monoclinic NaCuP₂O₆ (No. 15) by HSE06 hybrid DFT => theoretical band gap 4.02 eV
triclinic Tl₄SiCS₆ (No. 2), (201̄) surface by r²SCAN+rVV10 => surface energy 0.22 J/m2
BaSnN2 (R-3m) by r2SCAN meta-GGA => volume 15.9 Å³/atom
orthorhombic CsAg₂VSe₄ (No. 40) by DD-RSH-CAM with spin-orbit coupling => theoretical excess of the least direct gap over the band gap by DD-RSH-CAM 0.11 eV
ThCu2Zn2 (I4/mmm) by r2SCAN meta-GGA => magnetic moment 0.00 μB/atom
rhombohedral Li₂BiSbSe₄ (No. 166) by r²SCAN+rVV10 => shear modulus 27 GPa, Young's modulus 66 GPa
tetragonal BaSc₆Ge₂N₄ (No. 123) by r2SCAN meta-GGA => shear modulus 72 GPa, Young's modulus 169 GPa
cubic CuAu₂Zn (No. 225) by r2SCAN meta-GGA => magnetic moment 0.00 μB/atom
orthorhombic Sc₃Zr₆Al₂Ge₆Te (No. 59) by r²SCAN+rVV10 => density 6.11 g/cm³, energy above competing phases 55 meV/atom, cohesive energy 5.50 eV/atom, states at Fermi level 0.44 per eV per atom
monoclinic AcTaO₄ (No. 13) by HSE06 hybrid DFT => theoretical least direct gap 5.77 eV
monoclinic CaCdSi₂P₄ (No. 7) by HSE06 hybrid DFT => theoretical least direct gap 2.02 eV, density 3.08 g/cm³
monoclinic BiInF₈ (No. 5) by HSE06+D3 => theoretical least direct gap 3.60 eV, theoretical band gap with spin-orbit coupling 3.62 eV, density 5.23 g/cm³, energy above competing phases 41 meV/atom
MnRhPdIn (P21/m), (001) surface, slab: large by RPBE => adsorption energy of O by RPBE 0.90 eV, adsorption energy of CO by RPBE -0.90 eV, adsorption energy of O less that of CO by RPBE 1.80 eV
tetragonal NaCuMgSnS₄ (No. 82) by HSE06+D3 => theoretical least direct gap 2.17 eV, theoretical band gap with spin-orbit coupling 2.16 eV, density 3.34 g/cm³, energy above competing phases 93 meV/atom
trigonal La₃ThNi₄ (No. 156) by r2SCAN meta-GGA => density 7.17 g/cm³, energy above competing phases 70 meV/atom, cohesive energy 4.78 eV/atom, states at Fermi level 0.96 per eV per atom
monoclinic NiRh₂Bi₆ (No. 8) by r2SCAN meta-GGA => magnetic moment 0.00 μB/atom
hexagonal CoGe (No. 189) by r2SCAN meta-GGA => magnetic moment 0.00 μB/atom
monoclinic BeP₂O₆ (No. 12) by r²SCAN+rVV10 => shear modulus 26 GPa, Young's modulus 61 GPa
BiSi4N7 (F-43m) by r2SCAN meta-GGA => volume 11.9 Å³/atom
C36 TaZn₂ (No. 194) by r2SCAN meta-GGA => density 11.87 g/cm³, energy above competing phases -33 meV/atom, cohesive energy 3.76 eV/atom, states at Fermi level 0.30 per eV per atom
tetragonal Zr₂GeSiSbTe (No. 115) by r2SCAN meta-GGA => density 6.71 g/cm³, energy above competing phases 11 meV/atom, cohesive energy 4.89 eV/atom, states at Fermi level 0.22 per eV per atom
rhombohedral Ca₃WO₆ (No. 148) by GGA-PBEsol => formation energy -2.91 eV/atom [measured: Ca3WO6 (P21/c): formation enthalpy -2930 kJ/mol (298 K, thermochemical tables)]
monoclinic CuIr₂₄O₅₂ (No. 12) by r2SCAN meta-GGA => volume 11.2 Å³/atom
tetragonal Fe₇Ni₁₆B₆ (No. 139) by r2SCAN meta-GGA => volume 9.8 Å³/atom
Sr4BeSb2Te2 (Pccm) by r²SCAN+rVV10, for its lowest face => surface energy 0.41 J/m², ionisation energy of the face 3.83 eV
Rb2CaSnO4 (Pbcm) by r²SCAN+rVV10 => formation energy -2.18 eV/atom
delafossite CoPdO2 (R-3m) by two-component LDA => positron lifetime in the perfect crystal 119 ps
trigonal Hf₆Zr₁₀Al₄C₁₃S₇ (No. 156) by r2SCAN meta-GGA => formation energy -1.19 eV/atom
Ti16Ge8O47Te (P1), no spin by HSE06 hybrid DFT => formation energy -2.60 eV/atom
rhombohedral K₁₂Hg₂BiTe₅ (No. 166) by r²SCAN+rVV10 => volume 41.6 Å³/atom
rhombohedral CaLaPTe (No. 160), (112̄0) surface by r2SCAN meta-GGA (remark: on (11−20), next to La and P) => barrier to splitting gaseous H2 in r2SCAN 0.08 eV, barrier to splitting adsorbed H2 in r2SCAN 0.25 eV, transition-state energy for splitting H2 in r2SCAN 0.08 eV
rhombohedral In₃Zr₈N₉ (No. 166) by r2SCAN meta-GGA => formation energy -1.57 eV/atom